Calculated properties

GaSeCl (Pnnm) by r2SCAN -> electron density-of-states effective mass 0.34 m_0, minimum directional electron effective mass 0.21 m_0, largest principal value of the conduction-band effective mass tensor 0.54 m_0, interband spacing to the next-higher band at the electron band edge 0.58 eV, hole DOS mass 4.66 m_0, hole effective mass in the lightest direction 1.48 m_0
BiRbO$_2$ (R$\bar{3}$m, No. 166) by r2SCAN -> density 7.25 g/cm^3, decomposition energy ΔE$_d$ (compound minus competing phases) 140 meV/atom
zinc tetracyanonickelate(II) (P4/nmm, No. 129) by r2SCAN -> density 2.21 g/cm^3, decomposition energy ΔE$_d$ (compound minus competing phases) 258 meV/atom, atomization energy per atom 5.39 eV/atom
CdIn2 (I4/mmm), wavelength: 4000, thickness: 10 by r2SCAN -> CIE 1976 colour parameter b* 0.00, chroma √(a*² + b*²) 0.00, flat-surface absorptance averaged over the solar spectrum 9 %, T$_{vis}$ (daylight, 10 nm thick film) 16 %, hyperbolic bandwidth 0.00 eV, reflectance contrast between polarisations at 4000 nm 0 points
NbTaAgS$_4$ (P3m1, No. 156) by r2SCAN+rVV10, for the best-conducting or the mean polarisation -> lowest plasmon energy (best-conducting or mean polarization) 0.87 eV
silver mercury iodide (P$\bar{4}$m2, No. 115) by HSE06 -> calculated smallest direct gap 2.05 eV; vs measured: Ag2HgI4 (I-4): band gap = 2.45 eV (nanostructure, diffuse reflectance)
LaCu4PO (Cmcm), wavelength: 633, thickness: 10 by r2SCAN+rVV10 -> CIE 1976 colour parameter b* 1, chroma √(a*² + b*²) 1, flat-surface absorptance averaged over the solar spectrum 52 %, T$_{vis}$ (daylight, 10 nm thick film) 29 %, hyperbolic bandwidth 0.83 eV, reflectance contrast between polarisations at 633 nm 22 points
pseudocubic cadmium indium selenide by HSE06 -> calculated electronic band gap 1.82 eV; vs measured: band gap = 1.55 eV (α, indirect, photoconductivity)
delafossite copper gallium oxide (R$\bar{3}$m, No. 166) by a calculation of effective masses (r2SCAN on HSE06's structure, without spin-orbit coupling) -> hole effective mass in the lightest direction 1.65 m_0, m$_h$* along the heaviest direction 4.57 m_0, energy separation to the next band at the valence band maximum 1.00 eV, smallest splitting between the lowest and next conduction bands near the conduction band minimum 3.96 eV, minimum energy spacing between the highest and second-highest valence bands near the band edge 0.69 eV
AlLuTeO$_6$ (P312, No. 149) by HSE06 -> calculated electronic band gap 5.38 eV
PtYGe$_2$ (Immm, No. 71) by r2SCAN -> density 9.23 g/cm^3, decomposition energy ΔE$_d$ (compound minus competing phases) -9 meV/atom, atomization energy per atom 5.33 eV/atom, density of states at the Fermi level 0.27 per eV per atom
Ag$_3$Li$_3$H$_2$ (R$\bar{3}$m, No. 166) by vdW-DF3-opt2 -> magnetic moment per atom 0.00 μB/atom
BiRb$_2$H (Pnma, No. 62) by r2SCAN -> density 4.11 g/cm^3, decomposition energy ΔE$_d$ (compound minus competing phases) 4 meV/atom
Ba5In5Bi (P-6m2) by PBE -> heat of formation -0.56 eV/atom
Cd$_2$SbP$_2$I (C2/c, No. 15) by HSE06 -> calculated electronic band gap 1.99 eV
Na2CuAlSb2 (P-4m2) by r2SCAN -> density 4.50 g/cm^3, decomposition energy ΔE$_d$ (compound minus competing phases) 45 meV/atom, atomization energy per atom 2.82 eV/atom, density of states at the Fermi level 0.02 per eV per atom
calcium titanium oxide (R3c, No. 161) by DD-r2SCANH -> calculated electronic band gap 4.91 eV; vs measured: CaTiO3 (orthorhombic perovskite, Pnma): band gap = 3.5 eV
half-Heusler ScPtSb (F-43m) by DD-r2SCANH with spin-orbit coupling -> DD-r²SCANH direct–fundamental gap difference E$_g$,dir − E$_g$ 0.75 eV
LuGe$_3$ (Cmcm, No. 63) by r2SCAN+rVV10 -> V/N 19.3 A^3/atom
Sr6NiGe (P3m1) by r2SCAN -> highest magnetic moment on any atom 0.10 μ_B, magnetisation μ$_{0M}$ 0.02 T
Hf3Cl10 (C2/m) by r2SCAN+rVV10 -> heat of formation -2.03 eV/atom
RuTh (Pm$\bar{3}$m, No. 221) by LDA -> V/N 21.0 A^3/atom
PdAg2S (Cmcm) by r2SCAN -> calculated electronic band gap 0.00 eV
W$_3$Y$_2$Cs$_2$O$_{13}$ (P6$_3$/mmc, No. 194) by r2SCAN -> density 4.81 g/cm^3, decomposition energy ΔE$_d$ (compound minus competing phases) 133 meV/atom, atomization energy per atom 6.20 eV/atom